First-principles data

HgSO4 (mercury(II) sulfate) [Pmn21] | HSE | theoretical Eg 3.25 eV; vs lab value: band gap = 4.13 eV (298 K, UV-Vis-NIR transmittance)
sodium titanium molybdenum oxide Na2TiMoO6 [P-1] | HSE | mean atomic volume 12.4 Å³ per atom
CsNa4Bi4 intermetallic [P4/mmm] | r2SCAN+rVV10 | ρ 5.96 g/cc | formation energy ΔEcp relative to the most competing phases 159 meV per atom | cohesive energy Ec 2.01 eV per atom | density of states at the Fermi level 0.44 per eV per atom
nickel cadmium tin sulfide Ni3CdSnS2 [R-3m] | phonons alone in PBEsol, at 300 K | 300 K mean free path of conduction electrons 9.9 nm
Li2PtBi [F-43m] | r2SCAN, from the optical spectrum | plasma frequency of the Drude term 5.84 eV
Al3Ge5Si2As2 [P3m1] | r²SCAN | mean atomic volume 22.5 Å³ per atom
orthorhombic NiTiSi [Pnma] | r²SCAN | heat of formation -0.87 eV per atom
IrBe3 intermetallic [Immm] | r²SCAN | ρ 9.53 g/cc | formation energy ΔEcp relative to the most competing phases -1 meV per atom | cohesive energy Ec 5.15 eV per atom | density of states at the Fermi level 0.11 per eV per atom
wolframite-type ScTaO4 [P2/c] | r²SCAN | electron effective mass 2.37 m_0
Sm3BO3S3 [P-1] | r2SCAN+rVV10 | mean atomic volume 17.3 Å³ per atom
Cs2SeF6 [P-3m1] | r2SCAN+rVV10 | maximum phonon frequency ω_max at the Gamma point (no NAC) 524 cm⁻¹ | position of the strongest Raman peak between 120 and 400 cm⁻¹ 371 cm⁻¹ | Raman scattering efficiency of the strongest peak in the 120–400 cm⁻¹ range 107.9 10⁻⁹ per cm and steradian | combined scattering efficiency of all Raman peaks from 120 to 400 cm⁻¹ (longitudinal optical phonons omitted) 176.1 10⁻⁹ per cm and steradian | integrated intensity of the strongest Raman peak between 120 and 400 cm⁻¹ relative to the whole spectrum 37 %
B2 RuZr | r²SCAN | heat of formation -0.73 eV per atom; vs lab value: formation enthalpy = -150 kJ/mol (calorimetry)
LaTe2 [P4/nmm] | r2SCAN+rVV10 | ρ 6.86 g/cc | formation energy ΔEcp relative to the most competing phases -24 meV per atom | cohesive energy Ec 4.72 eV per atom | density of states at the Fermi level 0.19 per eV per atom; vs lab value: density = 6.82 g/cm³ (Fe2As structure)
BiSeBr (bismuth selenide bromide) [Pnma] | r2SCAN+D4 | net spin moment 0.00 μ_B/atom
lithium vanadium molybdenum oxide LiVMo3O12 [Pm] | r2SCAN+rVV10 | mean atomic volume 12.4 Å³ per atom
MnFe2B4 [Immm] | r2SCAN, from the Fermi surface | average unscreened plasma frequency 2.68 eV
Hf4CN2S2 [R-3m] | r²SCAN | net spin moment 0.00 μ_B/atom
LiCuAl intermetallic [P3m1] | r2SCAN, from the optical spectrum | plasma frequency of the Drude term 6.56 eV
Li2SiSeS4 [Pnma] | r²SCAN | mean atomic volume 22.8 Å³ per atom
LiZnP (lithium zinc phosphide) [P63mc] | r²SCAN | mean atomic volume 15.0 Å³ per atom; vs lab value: LiZnP (F-43m): volume = 16.08 Å³/atom (diffraction)
B1 rubidium bromide | perturbation theory for the dielectric response (r2SCAN) | ε∞ (polaron model input) 2.45
YNbCo2Ge2Si2 [Immm] | GGA-PBEsol | heat of formation -0.74 eV per atom
Li2SeCl6 [P-31m] | r²SCAN | net spin moment 0.00 μ_B/atom
cesium lithium silver telluride Cs3LiAg2Te3 [P3m1] | r²SCAN | theoretical direct gap Eg^dir 1.09 eV
In6Te2Se7 [P31m] | GGA-PBE | heat of formation -0.46 eV per atom
CrB-type AlZr [Cmcm] | r²SCAN | net spin moment 0.00 μ_B/atom
CsAsH2 [Cmcm] | r2SCAN+rVV10 | ρ 3.81 g/cc | formation energy ΔEcp relative to the most competing phases -22 meV per atom | cohesive energy Ec 2.47 eV per atom
Li2InSn2 [I4/mmm] | r²SCAN | net spin moment 0.00 μ_B/atom
LiOH (anhydrous lithium hydroxide) [P4/nmm] | r2SCAN, averaged at 300 K | mean hole effective mass mh* 3.51 m_0
Hf(CN2)2 (hafnium carbodiimide) [I4/mmm] | r²SCAN | heat of formation -0.41 eV per atom
LiLaS2 [R-3m] | G0W0 from r2SCAN (with r2SCAN's spin-orbit coupling added) | theoretical minimum direct band gap (G0W0+SOC) 4.05 eV | smallest vertical gap minus band gap by single-shot GW including spin-orbit effects 0.71 eV
magnesium niobium molybdenum hydride MgNb2MoH4 [P4/mmm] | anisotropic Eliashberg theory in PBEsol | anisotropic Eliashberg Tc 2.1 K